Computed values

trigonal LiAgGa₂Si₂ (P3̄m1), 1.5 GPa by DFT (PBE) (remark: doubtful) → unit-cell parameter a 4.117 Å, unit-cell parameter c 7.066 Å, mean nearest-neighbour (NN) spacing 2.563 Å, shortest Ga–X distance (X in the first shell) 2.442 Å
tetragonal Ta₃Mo (P4/mmm), -2.25% isotropic strain within the (001) plane by DFT (LDA) → unit-cell parameter a 4.449 Å, unit-cell parameter c 3.298 Å, density 16.25 g/cm³, mean nearest-neighbour (NN) spacing 2.769 Å, shortest Mo–X distance (X in the first shell) 2.769 Å, largest Mo–ligand distance in the first coordination shell 2.769 Å
MoFeB (Fmmm) by DFT (PBE) → unit-cell parameter a 4.546 Å, unit-cell parameter b 7.486 Å, unit-cell parameter c 7.654 Å, density 8.293 g/cm³, mean nearest-neighbour (NN) spacing 2.275 Å
orthorhombic tridymite (silicon(IV) oxide) (C222₁), -1.2% isotropic strain within the (001) plane by DFT (PBE) → unit-cell parameter a 4.988 Å, unit-cell parameter b 8.816 Å, unit-cell parameter c 8.385 Å, density 2.165 g/cm³, mean nearest-neighbour (NN) spacing 1.620 Å, shortest Si–X distance (X in the first shell) 1.615 Å; vs lab value: SiO2 (C2221): a = 5.034, b = 8.755, c = 8.212 Å (diffraction, on the paper's own axes); unstrained SiO2 (α-tridymite, C2221): density 2.26 g/cm³ (natural mineral)
tetragonal hafnium(IV) selenide (HfSe₂) (P4₂/nmc) by DFT (PBE) → unit-cell parameter a 4.610 Å, unit-cell parameter c 6.755 Å, density 7.784 g/cm³, mean nearest-neighbour (NN) spacing 2.673 Å, shortest Hf–X distance (X in the first shell) 2.673 Å, largest Hf–ligand distance in the first coordination shell 2.673 Å; vs lab value: HfSe2 (P-3m1): density 7.46 g/cm³
2H-tantalum disulphide, 6 GPa by PBE+D3(BJ) → unit-cell parameter a 3.246 Å, unit-cell parameter c 11.38 Å, density 7.834 g/cm³, mean nearest-neighbour (NN) spacing 2.444 Å, shortest Ta–X distance (X in the first shell) 2.444 Å, largest Ta–ligand distance in the first coordination shell 2.444 Å; vs lab value: TaS2 (P63/mmc) at ambient pressure: a = 3.315, c = 12.06 Å (powder XRD); TaS2 (hexagonal, P63/mmc) at ambient pressure: density 6.86 g/cm³
Co2PtNi2 (R-3m), -0.8% biaxial strain in the (0001) plane by DFT (PBEsol) → unit-cell parameter a 2.550 Å, unit-cell parameter c 30.68 Å, density 12.40 g/cm³, mean nearest-neighbour (NN) spacing 2.451 Å, shortest Pt–X distance (X in the first shell) 2.550 Å, largest Pt–ligand distance in the first coordination shell 2.640 Å
MgZn2Te3 (Cm), +1% uniaxial strain along [100] by DFT (r2SCAN) → unit-cell parameter a 16.52 Å, unit-cell parameter b 4.384 Å, unit-cell parameter c 10.48 Å, density 4.894 g/cm³, mean nearest-neighbour (NN) spacing 2.676 Å, shortest Mg–X distance (X in the first shell) 2.749 Å
orthorhombic PtCu₅ (Cmmm), -2% uniaxial deformation along [001] by DFT (r2SCAN) → unit-cell parameter a 3.716 Å, unit-cell parameter b 10.90 Å, unit-cell parameter c 3.601 Å, density 11.67 g/cm³, mean nearest-neighbour (NN) spacing 2.530 Å, shortest Pt–X distance (X in the first shell) 2.587 Å
VHfCN (R3m), -1.5% biaxial strain in the (0001) plane by DFT (PBEsol) → unit-cell parameter a 3.030 Å, unit-cell parameter c 15.08 Å, density 10.61 g/cm³, mean nearest-neighbour (NN) spacing 2.120 Å, shortest Hf–X distance (X in the first shell) 2.207 Å, largest Hf–ligand distance in the first coordination shell 2.213 Å
tetragonal sodium hyperoxide (NaO₂) (P4₂/mnm) by DFT (PBEsol) → unit-cell parameter a 4.073 Å, unit-cell parameter c 4.648 Å, density 2.368 g/cm³, mean nearest-neighbour (NN) spacing 1.622 Å; vs lab value: NaO2 (Fm-3m): density 2.2 g/cm³
hexagonal molybdenum monophosphide (MoP) (P6₃/mmc) by DFT (PBEsol) → unit-cell parameter a 3.194 Å, unit-cell parameter c 6.399 Å, density 7.455 g/cm³, mean nearest-neighbour (NN) spacing 2.441 Å, shortest Mo–X distance (X in the first shell) 2.441 Å, largest Mo–ligand distance in the first coordination shell 2.441 Å; vs lab value: MoP (P-6m2): density 7.34 g/cm³
orthorhombic ordered Hf₀.₆Zr₀.₄N (Immm), -4.5% uniaxial deformation along [010] by DFT (PBEsol) → unit-cell parameter a 3.220 Å, unit-cell parameter b 4.313 Å, unit-cell parameter c 16.11 Å, density 11.70 g/cm³, mean nearest-neighbour (NN) spacing 2.157 Å, shortest Hf–X distance (X in the first shell) 2.157 Å
double perovskite LiLa₂RuO₆, -0.75% isotropic strain within the (100) plane by DFT (PBE) (remark: not the ground state) → unit-cell parameter a 5.564 Å, unit-cell parameter b 5.734 Å, unit-cell parameter c 9.543 Å, density 6.402 g/cm³, mean nearest-neighbour (NN) spacing 2.068 Å, shortest Ru–X distance (X in the first shell) 1.965 Å; vs lab value: LiLa2RuO6 (P21/c): a = 5.553, b = 5.601 Å (295 K, powder X-ray diffraction, on the paper's own axes)
rhombohedral yttrium orthochromite (YCrO₃) (R3̄c), -1.5% isotropic strain within the (0001) plane by DFT (PBE) → unit-cell parameter a 5.388 Å, unit-cell parameter c 13.01 Å, density 5.752 g/cm³, mean nearest-neighbour (NN) spacing 2.008 Å, shortest Y–X distance (X in the first shell) 2.203 Å, largest Y–ligand distance in the first coordination shell 2.203 Å; vs lab value: unstrained YCrO3 (Pnma): density 5780 kg/m³, or 5.78 g/cm³
tetragonal GaVS₂Se₂ (P4̄m2), -1.5% isotropic strain within the (001) plane by PBE+D3(BJ) → unit-cell parameter a 3.474 Å, unit-cell parameter c 11.51 Å, density 4.098 g/cm³, mean nearest-neighbour (NN) spacing 2.301 Å, shortest Ga–X distance (X in the first shell) 2.396 Å, largest Ga–ligand distance in the first coordination shell 2.396 Å
hexagonal Sc₄CdPb (P6̄m2), +2% uniaxial deformation along [11̄00] by DFT (PBEsol) → unit-cell parameter a 5.071 Å, unit-cell parameter c 6.179 Å, density 6.124 g/cm³, mean nearest-neighbour (NN) spacing 2.953 Å, shortest Pb–X distance (X in the first shell) 2.896 Å, largest Pb–ligand distance in the first coordination shell 3.362 Å
GaAlAsSb (P3m1), +1.6% uniaxial strain along [0001] by DFT (PBE) → unit-cell parameter a 4.200 Å, unit-cell parameter c 7.061 Å, density 4.517 g/cm³, mean nearest-neighbour (NN) spacing 2.558 Å, shortest Sb–X distance (X in the first shell) 2.632 Å, largest Sb–ligand distance in the first coordination shell 2.732 Å
monoclinic GeSiCSn (Pm), -1.5% isotropic strain within the (010) plane by DFT (PBEsol) → unit-cell parameter a 6.600 Å, unit-cell parameter b 3.308 Å, unit-cell parameter c 6.661 Å, density 5.418 g/cm³, mean nearest-neighbour (NN) spacing 2.089 Å, shortest Si–X distance (X in the first shell) 1.834 Å
PdPb2 (I4/mcm), +1.5% biaxial strain in the (001) plane by DFT (r2SCAN) → unit-cell parameter a 7.042 Å, unit-cell parameter c 5.827 Å, density 11.97 g/cm³, mean nearest-neighbour (NN) spacing 2.979 Å, shortest Pd–X distance (X in the first shell) 2.913 Å, largest Pd–ligand distance in the first coordination shell 3.013 Å; vs lab value: unstrained PdPb2 (CuAl2 type (C16), I4/mcm): a = 6.84, c = 5.82 Å
tetragonal Mg₂HgSeTe₂ (I4̄m2), +2.4% isotropic strain within the (001) plane by DFT (PBEsol) → unit-cell parameter a 4.613 Å, unit-cell parameter c 17.69 Å, density 5.147 g/cm³, mean nearest-neighbour (NN) spacing 2.708 Å, shortest Hg–X distance (X in the first shell) 2.821 Å, largest Hg–ligand distance in the first coordination shell 2.821 Å
monoclinic Bi₃SbSeTe₅ (Cm), +1% isotropic strain within the (100) plane by PBE+D3(BJ) → unit-cell parameter a 19.92 Å, unit-cell parameter b 4.355 Å, unit-cell parameter c 7.554 Å, density 7.483 g/cm³, mean nearest-neighbour (NN) spacing 3.024 Å, shortest Se–X distance (X in the first shell) 2.859 Å
BaCdS2 (R-3m), at 6 GPa by DFT (PBE) → unit-cell parameter a 4.151 Å, unit-cell parameter c 19.36 Å, density 5.414 g/cm³, mean nearest-neighbour (NN) spacing 2.826 Å, avg. NN distance at the S site (6 neighbors) 2.896 Å
trigonal ordered Ga₀.₂₅Al₀.₇₅N (P3m1), +1.5% isotropic strain within the (0001) plane by DFT (PBEsol) → unit-cell parameter a 3.177 Å, unit-cell parameter c 9.996 Å, density 3.929 g/cm³, mean nearest-neighbour (NN) spacing 1.911 Å, shortest N–X distance (X in the first shell) 1.903 Å, largest N–ligand distance in the first coordination shell 1.971 Å